DFT results

According to PBE, Zr4Co3As6P2 (P-4m2) has an E_form of -0.78 eV atom⁻¹. At the SCAN level, AgPbSeF (P4/nmm) (remark: doubtful: it includes the strain energy of another functional's geometry) shows an E_form of -1.09 eV atom⁻¹. According to PET-MAD-S 1.6+D3(BJ) (machine-learned potential), CBrN (Imm2) has an E_form of 0.38 eV atom⁻¹. In the lab, CBrN (Pmmn) shows a formation enthalpy of 0.4854 eV/atom (298 K). According to LDA, Cu2SiS3 (Cm) (remark: doubtful: it includes the strain energy of another functional's geometry) has an E_form of -0.45 eV atom⁻¹. At the PBEsol level, Sn3CoNi12 (P4/mmm) shows an E_form of -0.15 eV atom⁻¹. According to MS1, Mg2AgAuSe4 (Cmmm) (remark: doubtful: it includes the strain energy of another functional's geometry) has an E_form of -0.60 eV atom⁻¹. At the PET-MAD-S 1.6+D3(BJ) (machine-learned potential) level, C2H5F6N2As (P21/c) shows an E_form of -1.20 eV atom⁻¹. At the r²SCAN level, YCo2P2 (P4/nmm) shows an E_form of -1.02 eV atom⁻¹. According to PBEsol, Ti4Ir3 (R-3) has an E_form of -0.78 eV atom⁻¹. At the PBEsol level, Sc2Cu2Al2InSn (Cmmm) shows an E_form of -0.35 eV atom⁻¹. According to OFR2, BaVO3 (P-3m1) (remark: doubtful: it includes the strain energy of another functional's geometry) has an E_form of -2.86 eV atom⁻¹. According to optB88-vdW, Na2Li2TaO4 (C2/m) (remark: doubtful: it includes the strain energy of another functional's geometry) has an E_form of -2.35 eV atom⁻¹. At the MACE-MPA-0 (machine-learned potential) level, ZrTe2 (R-3m) (remark: doubtful: it includes the strain energy of another functional's geometry) shows an E_form of -0.90 eV atom⁻¹. Experimentally, ZrTe2 (P-3m1) has a formation enthalpy of -294.1 kJ/mol (powder, 298.15 K, fluorine combustion calorimetry). At the rev-vdW-DF2 level, ScSb3Se4Te2 (Cm) shows an E_form of -0.54 eV atom⁻¹. According to r²SCAN, VFeCoSi (P4222) (remark: doubtful: it includes the strain energy of another functional's geometry) has an E_form of -0.28 eV atom⁻¹. According to PBEsol, TaW2Mo3 (I4/mmm) has an E_form of -0.10 eV atom⁻¹. According to r²SCAN, Au2CdGeSe2Te2 (Fmm2) has an E_form of -0.18 eV atom⁻¹. According to AM05, Pb4SnSe3Te2 (I4mm) (remark: doubtful: it includes the strain energy of another functional's geometry) has an E_form of -0.48 eV atom⁻¹. According to MACE-MPA-0 (machine-learned potential), CeYCu4In2 (P4/mmm) has an E_form of -0.29 eV atom⁻¹. At the r2SCAN-L level, Ir3Ge4 (R-3m) (remark: doubtful: it includes the strain energy of another functional's geometry) shows an E_form of -0.20 eV atom⁻¹. According to HSE06, GdScCu4 (Pnnm) (remark: doubtful: it includes the strain energy of another functional's geometry) has an E_form of -0.16 eV atom⁻¹. According to LDA, MgPt8 (I4/mmm) (remark: doubtful: it includes the strain energy of another functional's geometry) has an E_form of -0.25 eV atom⁻¹. According to r²SCAN, BaAuGa2 (Cmcm) has an E_form of -0.59 eV atom⁻¹. According to HSE06, V2PdCu (P4/mmm) has an E_form of -0.04 eV atom⁻¹. At the AM05 level, MgGaF5 (P-1) shows an E_form of -2.95 eV atom⁻¹. According to r²SCAN, Ti6CuTeSe (P-6) has an E_form of -0.52 eV atom⁻¹. At the PBEsol level, TaMoCN (P3m1) (P3m1-ordered, unlike-pair fraction 19%) shows an E_form of -0.60 eV atom⁻¹. According to PET-OMat-S (machine-learned potential), kesterite Cu2ZnSnSe4 has an E_form of -0.39 eV atom⁻¹. In experiments on it, the formation enthalpy is -391.91 kJ/mol (298 K, calorimetry from elements). According to LDA, Ti2Ni2In (P4/mbm) (remark: doubtful: it includes the strain energy of another functional's geometry) has an E_form of -0.45 eV atom⁻¹. According to r²SCAN, YLuTi2O6 (P-3m1) has an E_form of -3.51 eV atom⁻¹. At the MACE-MPA-0 (machine-learned potential) level, CaIrO3-type Al2O3 (Cmcm) shows an E_form of -2.88 eV atom⁻¹. When Al2O3 (α, R-3c) is measured, the formation enthalpy is -1675.7 kJ/mol. According to PBEsol, La2VAlO6 (P4/mmm) has an E_form of -3.17 eV atom⁻¹.